Simulation summary

PET-OMAD-S (machine-learned potential) predicts that CuIn3La (space group No. 42) has a shear modulus (Hill average) of 28.49 GPa, a Young's modulus (Hill average) of 74.62 GPa, a Poisson's ratio (Hill average) of 0.310, a longitudinal speed of sound in a polycrystal of 3.638 km/s, a transverse speed of sound in a polycrystal of 1.910 km/s and an elastic Debye temperature of 222.8 K.

SevenNet-l3i5 (machine-learned potential) predicts that BeGaSiN3 (space group Cc) has a shear modulus (Hill average) of 132.2 GPa, a Young's modulus (Hill average) of 326.6 GPa, a highest zone-centre vibration of the computed cell of 846.2 cm⁻¹, a Poisson's ratio (Hill average) of 0.235, a longitudinal speed of sound in a polycrystal of 9.381 km/s and a transverse speed of sound in a polycrystal of 5.520 km/s.

WC predicts that ordered Zn0.5Cd0.5SnSb2 (space group No. 82) has a shear modulus (Hill average) of 19.44 GPa, a Young's modulus (Hill average) of 50.86 GPa, a highest zone-centre vibration of the computed cell of 190.9 cm⁻¹, an energy of mixing from ZnSnSb2 and CdSnSb2 in the I-42d structure of 2.270 meV/atom, a Poisson's ratio (Hill average) of 0.308 and a longitudinal speed of sound in a polycrystal of 3.533 km/s.

PBEsol+D3 gives BaPo (space group Fm-3m) a shear modulus (Hill average) of 17.39 GPa, a Young's modulus (Hill average) of 44.31 GPa, an elastic constant C11 of 86.40 GPa, an elastic constant C12 of 5.90 GPa, an elastic constant C44 of 9.12 GPa and a Poisson's ratio (Hill average) of 0.274.

SevenNet-l3i5+D3(BJ) (machine-learned potential) predicts that barium diselenite (space group No. 15) has a shear modulus (Hill average) of 14.65 GPa, a Young's modulus (Hill average) of 36.69 GPa and a Poisson's ratio (Hill average) of 0.252.

PET-OMAD-S (machine-learned potential) gives Ca2Ge3InIr4 (space group No. 115) a shear modulus (Hill average) of 37.01 GPa, a Young's modulus (Hill average) of 101.7 GPa, an elastic constant C11 of 166.1 GPa, an elastic constant C12 of 104.8 GPa, an elastic constant C13 of 120.2 GPa and an elastic constant C33 of 195.5 GPa.

PET-OMat-S (machine-learned potential) predicts that Fe2Ir5Ni2 (space group No. 12) (remark: not the ground state) has a shear modulus (Hill average) of 120.1 GPa, a Young's modulus (Hill average) of 302.2 GPa, a Poisson's ratio (Hill average) of 0.258, a longitudinal speed of sound in a polycrystal of 4.720 km/s, a transverse speed of sound in a polycrystal of 2.695 km/s and an elastic Debye temperature of 376.5 K.

PET-OMat-S (machine-learned potential) gives Hf2MoSi2 (space group P4/mbm) a shear modulus (Hill average) of 111.8 GPa, a Young's modulus (Hill average) of 274.6 GPa, an elastic constant C11 of 324.0 GPa, an elastic constant C12 of 114.9 GPa, an elastic constant C13 of 100.3 GPa and an elastic constant C33 of 249.8 GPa.

MACE-MPA-0 (machine-learned potential) predicts that SbSc2Se (space group No. 166) has a shear modulus (Hill average) of 41.48 GPa, a Young's modulus (Hill average) of 102.5 GPa, an elastic constant C11 of 111.2 GPa, an elastic constant C12 of 32.57 GPa, an elastic constant C13 of 47.28 GPa and an elastic constant C33 of 104.8 GPa.

MACE-MPA-0 (machine-learned potential) gives Zr5Fe4Rh (space group P4/mmm) a shear modulus (Hill average) of 47.91 GPa, a Young's modulus (Hill average) of 128.3 GPa, an elastic constant C11 of 222.9 GPa, an elastic constant C12 of 78.93 GPa, an elastic constant C13 of 92.41 GPa and an elastic constant C33 of 223.5 GPa.

When Ta0.8Hf0.2C (alloy, Fm-3m) is measured, the Young's modulus is 484 GPa (nanoindentation). PET-OMat-S (machine-learned potential) predicts that tetratantalum hafnium pentacarbide (space group No. 139) has a shear modulus (Hill average) of 185.5 GPa, a Young's modulus (Hill average) of 460.0 GPa, an elastic constant C11 of 531.1 GPa, an elastic constant C12 of 224.9 GPa, an elastic constant C13 of 125.9 GPa and an elastic constant C33 of 635.8 GPa.

PET-OMat-S (machine-learned potential) gives Co4Ge4NbZr (space group No. 65) a shear modulus (Hill average) of 66.81 GPa, a Young's modulus (Hill average) of 176.4 GPa, a highest zone-centre vibration of the computed cell of 353.5 cm⁻¹, an energy of mixing from Co2ZrGe2 and Co2NbGe2 in the I4/mmm structure of -1.881 meV/atom, a Poisson's ratio (Hill average) of 0.320 and a longitudinal speed of sound in a polycrystal of 5.553 km/s.

MACE-MPA-0 (machine-learned potential) gives FeCo3Ni8 (space group P-31m) a shear modulus (Hill average) of 94.88 GPa, a Young's modulus (Hill average) of 246.9 GPa, an elastic constant C11 of 346.1 GPa, an elastic constant C12 of 159.1 GPa, an elastic constant C13 of 115.6 GPa and an elastic constant C33 of 391.9 GPa.

MACE-MPA-0 (machine-learned potential) predicts that ordered LaCuAl1.5Ga1.5 (space group No. 5) has a shear modulus (Hill average) of 49.62 GPa, a Young's modulus (Hill average) of 121.8 GPa, a highest zone-centre vibration of the computed cell of 293.3 cm⁻¹, an energy of mixing from LaCuGa3 and LaCuAl3 in the I4mm structure of -28.68 meV/atom, a Poisson's ratio (Hill average) of 0.227 and a longitudinal speed of sound in a polycrystal of 4.876 km/s.

PET-MAD-S 1.6 (machine-learned potential) predicts that Pd7InSb2 (space group I4/mmm) has a shear modulus (Hill average) of 36.65 GPa, a Young's modulus (Hill average) of 100.2 GPa, an elastic constant C11 of 152.6 GPa, an elastic constant C12 of 107.0 GPa, an elastic constant C13 of 115.9 GPa and an elastic constant C33 of 154.1 GPa.

MACE-MPA-0 (machine-learned potential) predicts that AlC2Hf4Se (space group No. 187) has a shear modulus (Hill average) of 97.62 GPa, a Young's modulus (Hill average) of 242.0 GPa, an elastic constant C11 of 281.8 GPa, an elastic constant C12 of 89.54 GPa, an elastic constant C13 of 97.50 GPa and an elastic constant C33 of 259.9 GPa.

HSE12 gives Y2SeSTe (space group Imm2) a shear modulus (Hill average) of 23.87 GPa, a Young's modulus (Hill average) of 61.05 GPa, an energy of mixing from Y2Se2Te and Y2S2Te in the Immm structure of 12.47 meV/atom, a Poisson's ratio (Hill average) of 0.279, a longitudinal speed of sound in a polycrystal of 4.186 km/s and a transverse speed of sound in a polycrystal of 2.318 km/s.

MACE-MPA-0 (machine-learned potential) predicts that ordered Hf0.5Zr0.5As0.5P0.5 (space group No. 164) has a shear modulus (Hill average) of 86.60 GPa, a Young's modulus (Hill average) of 213.3 GPa, an elastic constant C11 of 216.8 GPa, an elastic constant C12 of 66.20 GPa, an elastic constant C13 of 98.63 GPa and an elastic constant C33 of 239.8 GPa.

PET-OMAD-S (machine-learned potential) gives Ag3CuIn3 (space group No. 194) a shear modulus (Hill average) of 14.17 GPa, a Young's modulus (Hill average) of 39.89 GPa, an elastic constant C11 of 79.49 GPa, an elastic constant C12 of 58.27 GPa, an elastic constant C13 of 69.49 GPa and an elastic constant C33 of 117.2 GPa.

DFT (PBEsol) gives Br6CsMnSc (space group No. 149) a shear modulus (Hill average) of 5.76 GPa, a Young's modulus (Hill average) of 15.29 GPa, an elastic constant C11 of 27.48 GPa and an elastic constant C12 of 11.51 GPa.

DFT (PBEsol) predicts that K2PdTe2 (space group No. 71) has a shear modulus (Hill average) of 10.18 GPa, a Young's modulus (Hill average) of 26.82 GPa, a Poisson's ratio (Hill average) of 0.317, a longitudinal speed of sound in a polycrystal of 2.875 km/s, a transverse speed of sound in a polycrystal of 1.490 km/s and an elastic Debye temperature of 156.7 K.

SevenNet-l3i5 (machine-learned potential) gives Ag2GaLa3NiSn2 (space group No. 38) a shear modulus (Hill average) of 15.54 GPa, a Young's modulus (Hill average) of 42.49 GPa, a highest zone-centre vibration of the computed cell of 130.5 cm⁻¹, an energy of mixing from La3Ag2NiSn3 and La3Ag2NiGa3 in the P-62m structure of 6.704 meV/atom, a Poisson's ratio (Hill average) of 0.367 and a longitudinal speed of sound in a polycrystal of 3.155 km/s.

PET-MAD-S 1.6 (machine-learned potential) predicts that Ir5Nb4V (space group No. 123) has a shear modulus (Hill average) of 88.19 GPa, a Young's modulus (Hill average) of 235.6 GPa, an elastic constant C11 of 355.4 GPa, an elastic constant C12 of 177.3 GPa, an elastic constant C13 of 163.3 GPa and an elastic constant C33 of 441.6 GPa.

As measured, ZnSe (F-43m) has a shear modulus of 29.1 GPa and a Young's modulus of 70 GPa (polycrystal, CVD). As measured, ZnSe (zinc blende, F-43m) has a Poisson's ratio of 0.28. MACE-MPA-0 (machine-learned potential) predicts that B1 zinc selenide has a shear modulus (Hill average) of 36.27 GPa, a Young's modulus (Hill average) of 92.98 GPa, an elastic constant C11 of 115.9 GPa, an elastic constant C12 of 48.54 GPa, an elastic constant C44 of 38.09 GPa and a Poisson's ratio (Hill average) of 0.282.